Calculations on monoclinic MoTlOCl4 in C2 (uniaxial [001] strain of +2%) with r2SCAN50 yield a net magnetic moment of 0.14 μB per atom.

With GGA-PBEsol, we obtain for monoclinic Cr2ZrTiN4 in C2/m (ferromagnetic alignment) a net magnetic moment of 0.51 μB per atom.

With GGA-PBEsol, we obtain for orthorhombic FeIr2 in Fmmm a net magnetic moment of 0.00 μB per atom.

Calculations on trigonal LiCrS2 in P-3m1 (same cell size and shape as LiCrSe2) with WC yield a net magnetic moment of 0.75 μB per atom.

Calculations on FeCo3Pt in P21/m (-0.75% biaxial strain in the (001) plane) with r²SCAN yield a net magnetic moment of 1.73 μB per atom.

Calculations on trigonal RbCuInF6 in P312 with MS-B86bl yield a net magnetic moment of 0.11 μB per atom.

With HSE, we obtain for cubic SrCu3Ge4O12 in Im-3 a net magnetic moment of 0.15 μB per atom.

With r²SCAN, we obtain for tetragonal Mn2Ni4SiGe in P4/mmm a net magnetic moment of 1.18 μB per atom.

Calculations on orthorhombic SrNiO2 in Cmcm (same cell size and shape as SrZnO2) with mBEEF yield a net magnetic moment of 0.50 μB per atom.

With OFR2, we obtain for FePd2 in Pnma a net magnetic moment of 1.28 μB per atom.

With GGA-PBEsol, we obtain for tetragonal TiCo4Ir3 in I4/mmm (pressure: 9 GPa) (remark: doubtful: it relaxed to a cell whose proportions differ from the given one's by over 8%) a net magnetic moment of 0.71 μB per atom.

Calculations on cubic perovskite strontium ferrate(IV) in Pm-3m ((111) in-plane biaxial strain of -1%) with GGA-PBEsol yield a net magnetic moment of 0.69 μB per atom. As measured, unstrained SrFeO3 (Pm-3m) has a saturation moment per atom of 0.7 μB (in a saturating field, 4 K, pulsed-field magnetization along [111]).

Calculations on rhombohedral TmCsTe2 in R-3m (same cell size and shape as TmTlTe2) with GGA-PBEsol yield a net magnetic moment of 0.44 μB per atom.

Calculations on trigonal VPt3Se4Te4 in P3m1 (AFM, alternating (10-10) planes) with rVV10 yield a net magnetic moment of 0.00 μB per atom.

Calculations on orthorhombic FeCo10Ni in Pmm2 (pressure: 20 GPa) with HSE yield a net magnetic moment of 1.84 μB per atom.

Calculations on tetragonal Mn2PtPdNi2 in P4/mmm with SCAN yield a net magnetic moment of 1.69 μB per atom.